formula; space group; case; lab value; method; remark; result
BN; F-43m; (110) surface, 12.7 Å film; -; WC; doubtful: it includes the strain energy of another functional's geometry; specific surface energy 3.38 J/m²
monoclinic CuClBr; Cm; 2D sheet, 2L; -; LDA; doubtful; E_vac − EF 6.48 eV
monoclinic MoSSe; Cm; neutral Vac(Se) defect (site 2 of 3), 27-atom supercell, referenced to the pure elements; -; PBE+D3(BJ); -; E_form 2.85 eV
Hf3Si2; P4/mbm; neutral Si vacancy, 30-atom cell, Hf-rich; -; r²SCAN; -; E_form 1.49 eV
zinc-blende MgS; -; -; MgS (Fm-3m): volume = 17.61 Å³/atom (diffraction); r²SCAN; -; mean atomic volume 22.6 Å³/atom
InGa5P3As3; P31m; (10-10) surface, 12.0 Å film; -; PW91; -; ionization energy 5.21 eV
orthorhombic HgCd2STe2; Imm2; (010)-oriented surface, film 6.7 angstroms in thickness; -; GGA-PBEsol; -; CBM depth below vacuum 4.34 eV
rhombohedral NbVC2; R-3m; (10-10)-oriented surface, film 3.5 angstroms in thickness; -; GGA-PBE; -; specific surface energy 2.58 J/m²
trigonal ordered In0.5Al0.5N; P3m1; (11-20)-oriented surface, film 6.6 angstroms in thickness; -; GGA-PBEsol; -; ionization energy 5.43 eV
Ce2LaO3; P-3m1; neutral O vacancy (next to 6 Ce), 24-atom cell, from the pure elements; -; r2SCAN+D3(BJ)-ATM; doubtful: it includes the strain energy of another functional's geometry; E_form 7.25 eV
chalcopyrite CuGaSe2; I-42d; (110) surface, 5.9 Å film; bulk CuGaSe2 (I-42d): band gap = 1.6 eV; HSE; -; theoretical lowest direct band-gap energy E_dir 1.811 eV
Pb2SSe; P3m1; -; PbS0.5Se0.5 (alloy, Fm-3m): band gap = 0.33 eV (300 K); HSE; -; "theoretical widest band gap in the vicinity of the Fermi level 1.648 eV; theoretical highest occupied to lowest unoccupied eigenvalue gap 1.648 eV"
ZnTe; F-43m; Se substituting for Te, 1 in 16; -; SevenNet-0 (machine-learned potential); -; substitutional energy -0.33 eV
MnP2SnS6; -; 2D sheet; -; HSE; -; theoretical Eg 2.21 eV
tetragonal AuPd6Fe; P4/mmm; Pt(Au) defect, 1 out of 4; -; GGA-PBE; -; "a-axis lattice constant 3.940 Å; unit-cell parameter c 7.847 Å; average nearest-neighbor distance at the 12-coordinate dopant site 2.805 Å; volume change per atom -0.451 %"
monoclinic VTiO4; Pc; neutral O(i) defect, supercell of 36 atoms; -; GGA-PBE; -; "density of states within about 0.4 eV of the Fermi energy 0.313 states/eV per atom; degree of spin polarisation around EF 87.42 %; total magnetization of the cell 6 μ_B; largest on-site spin moment 0.853 μ_B"
trigonal Ti3CN2; P-3m1; (10-10)-oriented surface, film 5.2 angstroms in thickness; -; GGA-PBEsol; doubtful: the average over energy may be far from the value at the Fermi level itself, and can even change the other way; density of states within about 0.2 eV of the Fermi energy 0.489 states/eV per atom
LiInSe2; Pna21; (010) surface, 12.6 Å film; -; rev-vdW-DF2; -; CBM depth below vacuum 4.38 eV
monoclinic Cd2SeSO8; Pm; neutral Vac(Cd) defect (site 2 of 2), supercell of 24 atoms; -; GGA-PBE; -; "average displacement of first-nearest-neighbor atoms away from the defect site 0.082 Å; maximum displacement of a host atom from its unrelaxed position 0.240 Å"
Ta2O5; Cmmm; (010) surface, 13.0 Å film; -; LDA; -; ionization energy 5.91 eV
rhombohedral BiSbSeTe2; R3m; 2D sheet, 2L; -; PBE+D3; doubtful; ionization energy 4.64 eV
Ga2In2SeSTe2; -; 2D sheet; -; rSCAN; doubtful; CBM depth below vacuum 3.80 eV
orthorhombic Si2N2O; Cmc2_1; B(Si) defect, 1 out of 12; -; GGA-PBE; -; "a-axis lattice constant 8.894 Å; cell length b 5.490 Å; unit-cell parameter c 4.860 Å; average nearest-neighbor distance at the 4-coordinate dopant site 1.563 Å; volume change per atom -2.527 %"
hexagonal PrH3O3; -; (0001)-oriented surface, film 3.7 angstroms in thickness; -; GGA-PBE; -; largest on-site spin moment 1.896 μ_B